Calculated properties

SrMg2Ti2O7 (strontium magnesium titanium oxide) (Imm2) was studied in evGW0@PBEsol, where its calculated band gap Eg equals 4.72 eV.
Within HISS, V3Zn6Al2Ga intermetallic (C2/m) (under 6 GPa pressure) is found to have a calculated band gap Eg of 0.00 eV.
HfCoP (hafnium cobalt phosphide) (P-6m2) was studied in HISS+SOC, where its calculated band gap Eg equals 0.00 eV.
Cs2NaFeCl6 double perovskite (Fm-3m) (+2.25% shear strain between [001] and [110]) was studied in DFT-PBEsol, where its calculated band gap Eg equals 0.66 eV. When unstrained Cs2NaFeCl6 (Fm-3m) is measured, the band gap is 2.07 eV.
CaMg2H6 (P4/mmm) (+2.4% biaxial strain in the (110) plane) was studied in DFT-r2SCAN, where its calculated band gap Eg equals 2.90 eV.
delafossite AgGaO2 (R-3m) (-3% equibiaxial strain in (0001)) was studied in DFT-HSE06, where its calculated band gap Eg equals 2.02 eV. Experimentally, unstrained AgGaO2 (R-3m) has an optical gap of 2.38 eV (optical onset).
LiVN2 (lithium vanadium nitride) (I-42d) was studied in vdW-DF-cx, where its calculated band gap Eg equals 1.39 eV.
Within HSEsol, α-Si3N4 (+1.5% equibiaxial strain in (11-20)) is found to have a calculated band gap Eg of 6.06 eV. Experiment gives unstrained Si3N4 (P31c) an optical gap of 5.6 eV (powder, diffuse reflectance edge).